r²SCAN+D3(BJ) run on AsNbS4 [No. 82] finished: calculated Eg^dir = 0.534 eV
PBEsol run on Y-Pd-In-Sn compound Y2PdInSn4 [No. 123], [110] axis strained uniaxially by -1.5% finished: DOS near EF (about ±0.2 eV) = 0.481 states/eV per atom, strain energy = 1.271 meV/atom, σ_uniaxial (tensile > 0) = -1.236 GPa
LDA run on BiGaGe2Te5 [No. 156] finished: average volume per atom = 27.0 Å3/atom
PET-OMat-S (machine-learned potential) run on AlAsGaSb [No. 160], (0001) biaxial strain, ε = +1% finished: lowest zone-center optical phonon frequency (negative if imaginary) = 50.99 cm-1
HSE06@PBE run on ordered Cd0.5Zn0.5Se [No. 156], at p = 6 GPa finished: calculated electronic band gap = 1.85 eV; vs observed: Cd0.5Zn0.5Se (alloy, F-43m) at ambient pressure: band gap 2.1 eV (experimental value quoted from Adachi's 2009 compilation)
SevenNet-0 (machine-learned potential) run on Ti-Cu-Al compound Ti3Cu2Al [No. 59], [010] axis strained uniaxially by +1.6% finished: average volume per atom = 15.1 Å3/atom
PBE run on ordered Hf0.5Zr0.5O2 [No. 7], (001) biaxial strain, ε = +3% finished: average volume per atom = 12.3 Å3/atom
PBE run on Ga2TeSe, sheet, +1% biaxial strain in its plane finished: calculated electronic band gap = 1.25 eV
LDA run on As2Ge2Te5 [No. 164], (0001) biaxial strain, ε = -2% finished: strain energy = 7.121 meV/atom, mean in-plane stress σ∥ (positive = tensile) = -2.135 GPa
PBE run on Li4ReO4 (lithium rhenium oxide) [No. 87] finished: average volume per atom = 10.2 Å3/atom
PBE run on GaB2As3 [Imm2], +1% biaxial strain in the (001) plane, other dimensions held (remark: without LO-TO splitting) finished: ω_max(Γ) = 612 cm-1
PBEsol run on RuWO5 [Amm2], +2.25% shear strain between [010] and [001] finished: nearest-neighbor distance averaged over all atoms = 1.879 angstrom, min. Ru–1NN distance = 1.869 angstrom, longest Ru bond length in the first coordination shell = 2.102 angstrom
PBE0@PBE run on GaAl2P2As [Imm2], +1.5% shear strain between [001] and [100] finished: calculated Eg^dir = 2.888 eV
rev-vdW-DF2 run on monoclinic indium monoselenide [No. 12] finished: average volume per atom = 26.7 Å3/atom
PBE run on BaSrZr2O6 (barium strontium zirconium oxide) [No. 123] finished: CBM effective mass = 0.47 m_0
LDA run on ordered PbSe0.5Te0.5 [No. 123] (remark: doubtful: it includes the strain energy of another functional's geometry) finished: formation enthalpy = -0.39 eV/atom
PBE+D3(BJ) run on SeS (selenium monosulfide) [No. 3], at p = 4.5 GPa finished: ΔV/V = -15.23 %
revPBE run on IrPt2NiSi4 [Pm] (remark: doubtful: it includes the strain energy of another functional's geometry) finished: formation enthalpy = -0.58 eV/atom
PBE+D3(BJ) run on BiSb3Te6 [No. 160], (010)-plane biaxial strain: +4.5%, cell clamped out of plane (remark: doubtful: the gap is so narrow that the bands may be crossed or inverted) finished: calculated Eg^dir = 0.119 eV; vs observed: unstrained BiSb3Te6 (alloy, R-3m): band gap 0.17 eV (FTIR absorption edge)
r2SCAN run on TaNbO5 (tantalum niobium oxide) [No. 26], (001) biaxial strain, ε = -2.25% finished: strain energy = 5.914 meV/atom, mean in-plane stress σ∥ (positive = tensile) = -2.161 GPa
PET-OMAD-S (machine-learned potential) run on Hf2ZrMoSi4 (hafnium zirconium molybdenum silicide) [No. 47] finished: formation enthalpy = -0.43 eV/atom
PBE run on Sr2ZrFeO6 [Fm-3m] finished: unit cell dimension a = 7.940 angstrom, ρ = 5.550 g/cm³, nearest-neighbor distance averaged over all atoms = 2.096 angstrom
vdW-DF-C09 run on SnNF [F-43m] finished: formation enthalpy = -1.00 eV/atom
PBEsol run on PdNb2Te6, sheet, -1.5% biaxial strain in its plane finished: WF = 4.56 eV